Calculated properties

r2SCAN meta-GGA predicts that a tetragonal Pb₄SnSeTe₄(110) slab (I4mm) (6.4 Å film) has an ionization energy of 4.4 eV. r²SCAN+rVV10 predicts that an oxygen dopant on a fluorine site (site 6 of 6) in a sheet of CuV₂F₁₂ (2.08% O) (remark: doubtful) has an ionization energy of 8.4 eV. HISS predicts that a 2D sheet of trigonal Sn₂NiF₆ (P3̄) (1 layer) has an ionization energy of 8.1 eV. r2SCAN meta-GGA gives a rhombohedral CdGaSbTe(112̄0) slab (R3m) (8.8 Å film) an ionization energy of 5.2 eV. HSE06 hybrid DFT predicts that a monoclinic CdZn₄S₂Te₃(010) slab (Cm) (6.2 Å film) has an ionization energy of 6.1 eV. HSE06 hybrid DFT predicts that a beta-potassium tetrahydroborate(001) slab (13.0 Å film) has an ionization energy of 7.6 eV. HSE06 hybrid DFT gives an orthorhombic YMoO₃(100) slab (Pnma) (11.8 Å film) (remark: not the ground state) an ionization energy of 3.7 eV. DFT-LDA predicts that a 2D sheet of triclinic In₂SiS₃ (P1̄) (3 layers) has an ionization energy of 5.0 eV. r2SCAN meta-GGA predicts that an orthorhombic TlO₄Br(001) slab (Pnma) (11.4 Å film) has an ionization energy of 7.8 eV. vdW-DF3-opt2 predicts that a (112̄0)-oriented surface of rhombohedral BaTiF₆ (barium fluorotitanate) (R3̄m) (14.8 Å film) has an ionization energy of 9.3 eV. HSE06 hybrid DFT predicts that a (11-20) film of ScInS2 (about 7 Å thick (on the ordered crystal's own axes), with Se for the outermost S) has an ionization energy of 5.1 eV. DFT-LDA gives the (11-20) surface of Ba2TlPCl2 (P-6m2) (4.4 Å film) an ionization energy of 3.2 eV. rev-vdW-DF2 gives a 2D sheet of monoclinic ZrSe₂Cl₂ (C2/m) (2 layers) an ionization energy of 6.0 eV. r2SCAN meta-GGA predicts that a tetragonal ZrMoO₄(110) slab (I4₁/amd) (7.0 Å film) has an ionization energy of 4.0 eV. WC gives a trigonal MgPbSnSe₃(112̄0) slab (P3m1) (6.2 Å film) an ionization energy of 4.6 eV. HSEsol gives the (010) surface of Mg3HfTi2N6 (C2/m) (4.6 Å film) an ionization energy of 4.7 eV. HSE06+D3(BJ) gives a neutral tellurium-on-chlorine antisite defect in a sheet of SbTeCl (36-atom cell) (remark: doubtful) an ionization energy of 5.4 eV. DFT (PBEsol) predicts that a rhombohedral Sn₂Ge₃Se₂Te₃(112̄0) slab (R3m) (8.3 Å film) has an ionization energy of 4.6 eV. HSE06 hybrid DFT predicts that a rhombohedral V₃AgS₆(112̄0) slab (R3̄) (8.2 Å film) has an ionization energy of 5.9 eV. WC predicts that a (112̄0)-oriented slab of Ca₂SF₂ (about 10 Å thick (on the ordered crystal's own axes), with Pb for the outermost Ca) has an ionization energy of 5.0 eV. N12-SX predicts that a (001) film of Tl2ZrBr6 (about 12 Å thick (on the ordered crystal's own axes), with Cl for the outermost Br) has an ionization energy of 7.1 eV. HSE06 hybrid DFT gives a cubic Cs₂InCrI₆(110) slab (Fm3̄m) (12.5 Å film) (remark: not the ground state) an ionization energy of 5.9 eV. Measurements on ZrSe2 (P-3m1) find an ionisation energy of 6.12 eV (single crystal, (001) face, photoemission). N12-SX gives a 2D sheet of rhombohedral ZrSe₂ (zirconium(IV) selenide) (R3̄m) (2 layers) an ionization energy of 6.0 eV. DFT (PBEsol) predicts that the (110) surface of MoReS2Te2 (Imm2) (10.0 Å film) has an ionization energy of 4.7 eV.